Calculated properties

Al$_2$HfS$_4$ (P3m1) by HSE06 hybrid DFT → calculated band gap E$_g$ 1.45 eV
SrZr$_2$SnS$_6$ (Pmc2$_1$) by GW (G₀W₀@r2SCAN) → calculated band gap E$_g$ 1.74 eV
ordered HoOBr$_{0.2}$Cl$_{0.8}$ (P4/ncc) by HSE06 hybrid DFT (remark: 4f levels left out) → calculated band gap E$_g$ 6.14 eV
K$_2$PtTe (Cmcm) by HSE06 hybrid DFT → calculated band gap E$_g$ 0.87 eV
Ca2BiNbO6 (R3) by r2SCAN+rVV10 → calculated band gap E$_g$ 3.28 eV
Ba$_2$GaTaO$_6$ (R$\bar{3}$m) by r2SCAN meta-GGA → calculated band gap E$_g$ 3.22 eV
CrPS4 (C2/m) by HSE06 hybrid DFT → calculated band gap E$_g$ 2.21 eV [expt.: optical gap = 1.4 eV (optical absorption edge)]
beta-TaON (P21/c) by DFT (PBE) → calculated band gap E$_g$ 1.96 eV [expt.: band gap = 2.5 eV]
AlAcF6 (R-3m) by r2SCAN+rVV10 → calculated band gap E$_g$ 8.54 eV
LaAg2BiTe4 (P2/m) by r2SCAN+rVV10 → calculated band gap E$_g$ 0.15 eV
TlOs2O4(PO4) (I4/mmm) by r2SCAN meta-GGA → calculated band gap E$_g$ 0.25 eV
Ga$_3$S$_3$Br$_2$Cl (P2$_1$) by DFT (PBE) → calculated band gap E$_g$ 2.99 eV
BiCuF$_6$ (R$\bar{3}$) by HSE06 hybrid DFT → calculated band gap E$_g$ 2.09 eV
sulvanite-type Cu3TaS4 (P-43m) by DD-r2SCANH with spin-orbit coupling → calculated band gap E$_g$ 3.23 eV [expt.: band gap = 2.75 eV (sulvanite)]
ZrTl (I4/mcm) by r2SCAN meta-GGA → calculated band gap E$_g$ 0.00 eV
LiCrVF6 (P-31c) by r2SCAN+U → calculated band gap E$_g$ 1.19 eV